First-principles data

Q: What does LAK give for In$_3$AlO$_6$ (indium aluminum oxide) (space group R3, no. 146) (+1.6% biaxial (0001) strain at constant perpendicular cell length)?
A: The theoretical energy gap is 2.64 eV.

Q: What does vdW-DF give for GaAl$_3$O$_6$ (gallium aluminum oxide) (space group R3, no. 146)?
A: The theoretical energy gap is 5.03 eV.
In the lab, GaAl3O6 (alloy, R-3c) shows a band gap of 7.88 eV (film, XPS energy-loss onset).